Calculated properties

SevenNet-l3i5 (machine-learned potential) run on yttrium scandium indium nitride YScInN3 in P3m1, #156 (remark: without LO-TO splitting) finished: maximum zone-center phonon frequency (no LO-TO splitting) = 591 cm⁻¹
SevenNet-l3i5 (machine-learned potential) run on manganese iron silicide Mn2FeSi in Fm-3m, #225 (remark: not the ground state; without LO-TO splitting) finished: maximum zone-center phonon frequency (no LO-TO splitting) = 327 cm⁻¹
SevenNet-0 (machine-learned potential) run on PbSn3S8 in Cmmm (remark: without LO-TO splitting) finished: maximum zone-center phonon frequency (no LO-TO splitting) = 340 cm⁻¹
MACE-MPA-0 (machine-learned potential) run on double perovskite Cs2NaYBr6 (remark: without LO-TO splitting) finished: maximum zone-center phonon frequency (no LO-TO splitting) = 189 cm⁻¹
PET-OMat-S (machine-learned potential) run on hafnium vanadium nitride Hf3VN4 in Imm2, #44 (remark: without LO-TO splitting) finished: maximum zone-center phonon frequency (no LO-TO splitting) = 660 cm⁻¹
vdW-DF-cx run on cesium fluoride CsF in Pm-3m, #221, lattice fixed to that of TlF (remark: without LO-TO splitting) finished: maximum zone-center phonon frequency (no LO-TO splitting) = 208 cm⁻¹ [experiment: CsF (Fm-3m): highest zone-centre phonon = 127 cm⁻¹ (film, far-infrared transmission)]
GGA-PBE run on Na2O in Pn-3m, on the lattice of Ag2O (remark: doubtful; without LO-TO splitting) finished: maximum zone-center phonon frequency (no LO-TO splitting) = 543 cm⁻¹
GGA-PBEsol run on cesium thallium bromide CsTlBr2 in P-3m1, #164 (remark: without LO-TO splitting) finished: maximum zone-center phonon frequency (no LO-TO splitting) = 94 cm⁻¹
rVV10 run on Ge2As2Te5 in P-3m1, +2.4% biaxial strain in the (0001) plane, other dimensions held (remark: without LO-TO splitting) finished: maximum zone-center phonon frequency (no LO-TO splitting) = 166 cm⁻¹
SevenNet-0 (machine-learned potential) run on Ti4CN2 in I4/mmm, #139 (remark: without LO-TO splitting) finished: maximum zone-center phonon frequency (no LO-TO splitting) = 787 cm⁻¹
PET-OMat-S (machine-learned potential) run on TaSi4C5 in P3m1, #156 (remark: without LO-TO splitting) finished: maximum zone-center phonon frequency (no LO-TO splitting) = 842 cm⁻¹
GFN1-xTB (tight binding) run on Al4As3Sb in R3m, #160, ε_biax = +1% in the (0001) plane (remark: without LO-TO splitting) finished: maximum zone-center phonon frequency (no LO-TO splitting) = 398 cm⁻¹